CsPbMoF6 [F-43m] / r²SCAN+U / mean atomic volume 20.5 Å3/atom
IrMgSi [Pnma, No. 62] / r²SCAN / formation energy -0.76 eV per atom
Bi$_2$La$_3$Si [C2/m, No. 12] / r²SCAN / mean atomic volume 34.6 Å3/atom
As$_4$Co$_4$Sc$_3$ [Immm, No. 71] / r²SCAN / formation energy -0.80 eV per atom
NbW8Cr [P4/mmm] / r²SCAN / mass density 17.13 g/cc / E$_{compound}$ − E$_{competing}$ phases 61 meV per atom / atomization energy per atom 7.33 eV per atom / electronic DOS g(E$_F$) 0.45 per eV per atom
Bi$_2$BrHoO$_4$ [P4/mmm, No. 123] / GGA-PBE / mass density 8.46 g/cc / E$_{compound}$ − E$_{competing}$ phases -50 meV per atom
CsCl-type PuRu [Pm-3m] / GGA-PBE / mass density 14.79 g/cc / E$_{compound}$ − E$_{competing}$ phases 8 meV per atom / atomization energy per atom 5.18 eV per atom / electronic DOS g(E$_F$) 2.83 per eV per atom [experimental value: density 14.87 g/cm³ (CsCl type, from X-ray cell)]
CsSe$_6$Sn$_2$Tl [P$\bar{3}$1m, No. 162] / HSEsol / net magnetization 0.00 μB per atom
In$_2$PbSe$_4$ [Cccm, No. 66] / r²SCAN+rVV10 / mean atomic volume 28.4 Å3/atom
F$_6$MnPb$_2$ [Fmm2, No. 42] / r²SCAN+U / mean atomic volume 15.2 Å3/atom
Mn$_4$O$_7$ [P$\bar{1}$, No. 2] / r²SCAN+U / net magnetization 1.27 μB per atom
As$_2$K$_2$Ni [Cmcm, No. 63] / the learned potential PET-OMATPES, at its own relaxed structure and not DFT's / V$_0$ (MLIP-relaxed structure) 27.76 Å3/atom / formation energy ΔE$_f$ with structures relaxed and evaluated by a machine-learned interatomic potential -0.407 eV per atom / machine-learned force field energy above the hull of competing phases at MLFF-optimised geometries 163 meV per atom [experimental value: volume 26.32 Å³/atom (diffraction)]